SiO2 [P212121, no. 19] / HSE06@PBE / calculated energy band gap 7.41 eV [lab value: SiO2 (amorphous, fused silica): band gap = 8.9 eV]
Ba2SnTiO6 [P4/mmm, no. 123], (001) in-plane biaxial strain of -3% / HSE06 hybrid DFT / calculated energy band gap 3.27 eV
wurtzite CdTe, (11-20) in-plane biaxial strain of +1% / GGA-PBE / calculated energy band gap 0.76 eV [lab value: CdTe (wurtzite, P63mc): band gap = 1.53 eV (nanostructure, micro-photoluminescence)]
HgZn3S4 [P3m1, no. 156], (0001) in-plane biaxial strain of +0.75% / HSE06@PBE / calculated energy band gap 1.77 eV
CdP2O6 [C2/c] / PBE0@PBE / calculated energy band gap 6.54 eV
Nb3MoS8 [Cm, no. 8], +2.4% biaxial strain in (100), no Poisson relaxation / DFT-LDA / calculated energy band gap 0.00 eV
Sn2C3 [R3m] / r2SCAN+rVV10 / calculated energy band gap 0.00 eV
GeHf2O6 [C222, no. 21] / optB88-vdW / calculated energy band gap 4.13 eV
TiPtSe4 [P-3m1, no. 164] / r2SCAN meta-GGA / calculated energy band gap 0.00 eV
NaLiB2H8 [Amm2, no. 38] / HSE06@PBE / calculated energy band gap 7.78 eV
CaTiO3 [Amm2, no. 38] / SCAN / calculated energy band gap 2.54 eV [lab value: CaTiO3 (Pnma): band gap = 3.62 eV]
Au2Cu [P-3m1, no. 164] / GGA-PBE / calculated energy band gap 0.00 eV